We ran r²SCAN on the neutral O vacancy in spinel cobalt(II,III) oxide (in the oxygen-rich limit) and found that its formation energy is 4.2 eV.

We ran PET-MAD, on structures that it relaxed and DFT didn't on Rh4Sb3Te5(10-11) surface in R3, no. 146 (remark: on the SbTe side of (10−11), C next to Rh, O to Sb) and found that its Ea(CO2(g) dissociative adsorption, MLIP//MLIP) is 1.23 eV, its ΔE‡(CO2* dissociation, MLIP//MLIP) is 1.47 eV, its MLIP transition-state energy for CO2 dissociation on MLIP-relaxed structures is 1.23 eV and its co-adsorption energy of neighbouring CO2 fragments from a machine-learning interatomic potential at its own optimised geometries is 0.83 eV.

When Rh48RuW23 in Pm, no. 6 is calculated with r²SCAN, the average volume per atom is 14 Å³/atom.

When AlMg2AgSe4 in I-42m, no. 121 is calculated with r²SCAN+rVV10, the B0 is 56 GPa.

We ran r²SCAN+rVV10 on CdMg5S6 in C2/m, no. 12 and found that its B0 is 82 GPa.

When NiTaP in Pnma, no. 62 is calculated with r²SCAN, the formation energy is -0.8 eV/atom.

When HfSi2O6 in C2/c is calculated with HSE, the calculated energy gap is 7.4 eV.

When NeV8N8 in P-6m2, no. 187 (without spin polarization) is calculated with r²SCAN, the formation energy is -0.7 eV/atom.

We ran r²SCANh on TiMg4N4 in Cmcm, no. 63 and found that its average volume per atom is 12 Å³/atom.

We ran HSE06+D3 on rock salt calcium telluride and found that its calculated energy gap is 2.1 eV. Experimentally, it has an optical gap of 4.1 eV.

We ran PBEsol, at the excited state's structure on LaCsP2S6 in P21/c, no. 14 and found that its Ce³⁺ 5d-to-CB energy separation ΔE is 0.70 eV.

We ran r²SCAN on Bi2Si2O7 in P21/c, no. 14 and found that its calculated energy gap is 3.2 eV.

When Ga4TiO8 in C2/m is calculated with r²SCAN, the average volume per atom is 11 Å³/atom.

We ran r²SCAN on Mn3Ni5 in Cmmm and found that its average volume per atom is 11 Å³/atom.

We ran r²SCAN on a neutral Mg vacancy in Mg5Ag3 in Im-3m (Mg-rich) and found that its formation energy is 0.0 eV.

When IrYSi3(103) surface in I4mm, no. 107 is calculated with r²SCAN, the E_surf is 1.5 J m⁻².